First-principles data

Within r2SCAN + SOC, SiOF2 (P21) is found to have a SOC-corrected r2SCAN band gap of 7.59 eV.
Within r2SCAN + SOC, Ag6MgS4 (P42/nmc) is found to have a SOC-corrected r2SCAN band gap of 0.96 eV.
Experiment gives ZnGa2Se4 (I-42m) a band gap of 2.44 eV (defective stannite, single crystal, 0 K, temperature-dependent optical absorption). defect stannite ZnGa2Se4 (I-42m) was studied in r2SCAN + SOC, where its SOC-corrected r2SCAN band gap equals 1.48 eV.
Within r2SCAN + SOC, CsK2Na3Br6 (C2/m) is found to have a SOC-corrected r2SCAN band gap of 4.71 eV.
Within r2SCAN + SOC, RbLiInF5 (C2/c) is found to have a SOC-corrected r2SCAN band gap of 6.01 eV.
Within r2SCAN + SOC, CsGa3S5 (P21/c) is found to have a SOC-corrected r2SCAN band gap of 3.38 eV.
C16H24Cl2N2O4 (P-1) was studied in r2SCAN + SOC, where its SOC-corrected r2SCAN band gap equals 1.83 eV.
LiY3Si2O8F2 (C2/c) was studied in r2SCAN + SOC, where its SOC-corrected r2SCAN band gap equals 6.02 eV.